| Crystal | Symmetry | Case | Method | Remark | Result | experimental value |
|---|---|---|---|---|---|---|
| Zr5C2N3 | I4/mmm | - | PBE | - | electronic density of states near the Fermi level (within about 0.2 eV) 0.269 states/eV per atom | - |
| Ba2OTe | R-3m | +1.5% biaxial strain in the (11-20) plane, other dimensions held | SevenNet-0 (machine-learned potential) | - | total energy per atom referenced to zero strain 4.298 meV per atom; average in-plane stress (σxx + σyy)/2 (tensile > 0) 1.372 GPa | - |
| WS2 | - | sheet, -1% biaxial strain in its plane | GLLB-SC | - | calculated VBM–CBM gap 2.8 eV | - |
| SnHfO4 | No. 65 | - | PBE | - | volume 13 Å^3/atom | - |
| Nb2SrLi2O7 | No. 63 | - | HSE06@PBE | doubtful: the cell may not be fully relaxed | calculated VBM–CBM gap 3.7 eV | - |
| LiNaSiH6 | No. 216 | +1% strain along [111], no Poisson relaxation | HSE06@PBE | - | calculated VBM–CBM gap 2.5 eV | - |
| ordered CuGa0.5Al0.5O2 | No. 164 | - | RPBE | - | average electron effective mass 0.49 m₀ | - |
| α-Bi2SeO5 | Aem2 | +0.5% uniaxial strain along [001] | PBE+D3(BJ) | - | length of lattice vector a 11.35 Å; b-axis lattice constant 16.39 Å; lattice constant c 5.551 Å; ρ_calc 7.425 g/cc; mean nearest-neighbour distance 1.959 Å; shortest center-to-vertex distance in the Se coordination polyhedron 1.717 Å | Bi2SeO5 (Aem2): a = 11.425, b = 16.244, c = 5.487 Å (293 K, diffraction, on the paper's own axes) |
| ordered Ge1.5Si1.5N4 | No. 9 | at a pressure of 20 GPa | PBE | - | calculated direct band gap 4.136 eV | - |
| ordered Si0.5Ge0.5O2 | No. 65 | - | SCAN | - | E_f -2.4 eV per atom | - |
| anti-Ruddlesden-Popper Ca4Sb2O | - | (001)-plane biaxial strain: -3% | PBE | - | volume 25 Å^3/atom | unstrained Ca4Sb2O (I4/mmm): volume 25.53 Å³/atom (diffraction) |
| GeC | No. 6 | - | PBE | - | volume 13 Å^3/atom | - |